DFT results

Q: What does GW (G₀W₀@HSE06) give for CsNaPH (P3m1) (at 1 GPa)?
A: The calculated Eg is 2.92 eV.

Task: estimate the DFT-HSE06 result for Ga2S2Te (Cc) (+1.5% [100] uniaxial strain).
Answer: cell volume per atom 26.6 Å^3/atom

Task: estimate the DFT-HSE06 result for Sn3C (P-3m1).
Answer: cell volume per atom 23.6 Å^3/atom

In experiments on CuGaS2 (I-42d), the volume is 18.72 Å³/atom (diffraction).
Q: What does DFT-r2SCAN give for chalcopyrite copper gallium disulfide?
A: The cell volume per atom is 18.6 Å^3/atom.

In the lab, unstrained PbSe (Fm-3m) shows a volume of 28.45 Å³/atom (120 K, diffraction).
Q: What does rVV10 give for rock salt lead(II) selenide (under biaxial strain of -0.5% in the (110) plane)?
A: The cell volume per atom is 30.2 Å^3/atom.

Q: What does DFT-HSE06 give for ZnGePAs (Cc)?
A: The cell volume per atom is 21.4 Å^3/atom.

Q: What does DFT-r2SCAN give for Mo2Si3C5 (R3m) (remark: without LO-TO splitting)?
A: The ω_max(Γ) is 846 1/cm.

Task: estimate the r2SCAN+D3(BJ) result for BiPO2F6 (P-1) (lattice fixed to that of SbPO2F6).
Answer: calculated lowest direct bandgap 3.222 eV